Computed values

trigonal LaFeO3 (P-3m1) by DFT-PBEsol -> formation energy from the elements -2.07 eV/atom [measured: LaFeO3 (Pnma): formation enthalpy -1374 kJ/mol (298 K)]
tetragonal SnMgS2 (P4mm) by rev-vdW-DF2 -> direction-averaged hole mass mh (harmonic mean) 0.730 m0
tetragonal ScAlN2 (P4/mmm), +3% shear, axes [100] and [001] by vdW-DF-C09 -> calculated E_gap 0.53 eV
tetragonal SnAs2Te4 (I-4m2) by PET-OMAD-S (machine-learned potential) -> formation energy from the elements 0.03 eV/atom
monoclinic CaZn3O4 (Cm) by DFT-PBE -> Ca-site bond length averaged over the 4 nearest neighbours 2.193 Å
NiFe (R-3m) by DFT (LDA) -> lattice parameter a 2.430 Å, unit cell dimension c 12.07 Å, Fe-site bond length averaged over the 12 nearest neighbours 2.442 Å
rhombohedral SrTi2SnO6 (R32) by SevenNet-l3i5 (machine-learned potential) -> formation energy from the elements -2.67 eV/atom
ReO3-type AlF3 by DFT-PBE -> frequency of the lowest Γ-point optical mode (negative values denote imaginary frequencies) 221.3 cm-1
α-MnS (Fm-3m) by DFT-PBE (remark: not the ground state) -> mean Fermi speed 5.272 10⁵ m/s, Hill shear modulus 39.95 GPa, polycrystalline Young's modulus (Hill) 97.32 GPa, elastic constant C11 111.4 GPa, elastic constant C12 30.56 GPa, elastic constant C44 39.63 GPa [measured: C11 143 GPa (NaCl structure), C12 74 GPa (NaCl structure), C44 52 GPa (NaCl structure)]
orthorhombic YNbSi2 (Pmc21) by PET-OMAD-S (machine-learned potential) -> Hill shear modulus 75.67 GPa, polycrystalline Young's modulus (Hill) 189.2 GPa
orthorhombic CdMnTe2 (Pmn21) by DFT (LDA) (remark: not the ground state) -> magnetic moment 1.25 Bohr magnetons per atom
WMoSe6 (Amm2) by rVV10 -> calculated E_gap 0.00 eV
trigonal ZrSiC2 (P3m1), P3m1-ordered, unlike-pair fraction 12% by PET-OMat-S+D3(BJ) (machine-learned potential) -> energy difference ΔE with respect to the P63mc ordered configuration -118.0 meV/atom
VPtS2Se2, 2D form, at the lattice parameters of VSnS2Se2 by DFT-PBE -> calculated E_gap 0.00 eV
rhombohedral B4NP3 (R3m) by DFT-PBE -> bulk elastic modulus 180 GPa
GaSBr, 2D form by PET-MAD-S 1.6 (machine-learned potential) -> frequency of the lowest Γ-point optical mode (negative values denote imaginary frequencies) 47.04 cm-1
hexagonal TaSSe (P63mc), pressure: 1 GPa by vdW-DF-C09 -> electronic density of states near the Fermi level (within about 0.2 eV) 0.838 states/eV per atom
Mn2RhPd (P4/mmm) by PET-OMat-S (machine-learned potential) (remark: not the ground state) -> frequency of the lowest Γ-point optical mode (negative values denote imaginary frequencies) 130.9 cm-1
Mg4ZrSnSi2N8 (P1) by PET-OMAD-S (machine-learned potential) -> frequency of the lowest Γ-point optical mode (negative values denote imaginary frequencies) 146.0 cm-1
TaVCN (P31m) by DFT-PBEsol -> cell volume per atom 9.9 Å3/atom
rhombohedral Ta2Si3C3Sn2 (R3m) by rev-vdW-DF2 -> cell volume per atom 15.3 Å3/atom
orthorhombic TiHf2NbSi4 (Pmmm) by DFT-PBEsol (remark: without LO-TO splitting) -> highest Γ-point phonon frequency 370 cm-1
hexagonal ZrC (P63/mmc), pressure: 10 GPa by DFT-r2SCAN -> lattice parameter a 3.323 Å, unit cell dimension c 5.238 Å, mass per unit volume 6.846 g/cm3, average nearest-neighbour interatomic distance 2.323 Å, smallest first-neighbour distance of zirconium 2.323 Å, largest Zr–ligand distance in the first coordination shell 2.323 Å [measured: ZrC (cubic, Fm-3m) at ambient pressure: density 6.73 g/cm³ (293 K)]
orthorhombic Eu2PtCu2Si5 (Ibam) by PBE+U -> magnetic moment 1.40 Bohr magnetons per atom
orthorhombic NbWMo2 (Cmm2), -1.5% [100] uniaxial strain by DFT-PBE -> largest Nb–ligand distance in the first coordination shell 3.264 Å, average lateral strain 0.377 %
trigonal YScAlN3 (P3m1), biaxially strained by +1.5% in the (0001) plane, cell otherwise fixed by MACE-MPA-0 (machine-learned potential) (remark: without LO-TO splitting) -> highest Γ-point phonon frequency 628 cm-1
cubic Co2SiO4 (Fd-3m) by DFT-r2SCAN -> electronic density of states near the Fermi level (within about 0.4 eV) 0.546 states/eV per atom, spin polarization ratio near the Fermi energy -99.92 %, maximum site-projected spin moment 2.675 μB [measured: Co2SiO4 (Pnma): ordered moment 3.87 μB (single crystal, for Co, 2.5 K, Co1 (4a) site, neutron diffraction)]
Ba3Ti2SnO9 (Cmmm), +1.2% uniaxial strain along [100] by DFT-r2SCAN -> me* 2.13 m0
trigonal Zn2STe (P3m1), P3m1-ordered, unlike-pair fraction 12% by PET-MAD-S 1.6 (machine-learned potential) -> formation energy from the elements -0.73 eV/atom
trigonal HfSSe (P3m1) by DFT (LDA) -> formation energy from the elements -1.60 eV/atom
orthorhombic TaSbO5 (Cmmm), pressure: 20 GPa by SCAN -> calculated min. direct gap 1.370 eV
tetragonal AlCo6InN2 (P4/mmm) by DFT-PBEsol -> formation energy from the elements -0.27 eV/atom